* Co5Fe [P-62m]: PBEsol+DMFT long-time d-shell moment in the paramagnet (maximum over sites) 1.447 μ_B, largest instantaneous d-shell moment m_inst 2.239 μ_B, m*/m_band 2.155
* Mg2NaP2Rb [P4mm]: BEEF-vdW calculated electronic band gap 1.14 eV
* N2O (nitrous oxide) [Pnma], at 1 GPa: GW (G0W0@PBEsol) calculated electronic band gap 10.31 eV
* Ba3O9SrTa2 [P-3m1], +2.4% biaxial strain in the (10-10) plane: DFT-r2SCAN mean atomic volume 16.0 Å³ per atom [measured: unstrained Ba3O9SrTa2 (P63/mmc): volume = 16.34 Å³/atom (diffraction)]
* AlGa3S4 [C2]: DFT-PBEsol electron band mass 0.31 mₑ
* Zr3GeO8 [I-42m]: HSE12s calculated electronic band gap 6.04 eV
* Cu4GeMg2S8Si [Pm]: BEEF-vdW calculated electronic band gap 1.32 eV
* CoFe2Ge [P4/mmm], +1% biaxial strain in the (100) plane, other dimensions held: optB88-vdW density of states within about 0.2 eV of the Fermi energy 0.976 states/eV per atom, avg. Fermi velocity vF 1.864 10⁵ m/s, DOS spin polarization near EF -69.08 %, maximum local spin moment 2.341 μ_B
* CdIrSr2 [Cm], +2.25% biaxial strain in the (001) plane: DFT-HSE06 mean atomic volume 36.6 Å³ per atom
* LiRhSiZr [F-43m]: DFT-r2SCAN volumetric mass density 6.513 g/cm^3, mean distance to the closest neighbouring atom 2.667 angstrom, length of lattice vector a 6.160 angstrom, average of the 8 shortest interatomic distances from the Si site 2.667 angstrom
* ScAgZn2 [Fm-3m]: rSCAN ΔEf -0.29 eV atom⁻¹
* As2CsMg4P [P4/mmm], at 3 GPa: DFT-r2SCAN calculated Eg (direct) 1.480 eV
* Ca2Rh3As [R-3m], -0.5% biaxial strain in the (0001) plane: HSE12s density of states within about 0.2 eV of the Fermi energy 0.372 states/eV per atom, strain-induced change in total energy 0.498 meV per atom, mean in-plane stress (negative in compression) -1.076 GPa
* AgClSSr [P4/nmm], +2.4% uniaxial strain along [001]: DFT-PBEsol strain-induced change in total energy 1.727 meV per atom, tension-positive uniaxial stress 1.069 GPa
* Zn2CdHgS4 [P-42m]: DFT-PBEsol longitudinal wave velocity of the polycrystalline aggregate 4.319 km s⁻¹, transverse sound velocity vt of the polycrystalline aggregate 2.099 km s⁻¹, θD from elastic constants 250.9 K
* RbScTe2 [R-3m], -1% uniaxial strain along [1-100]: DFT-r2SCAN calculated Eg (direct) 1.592 eV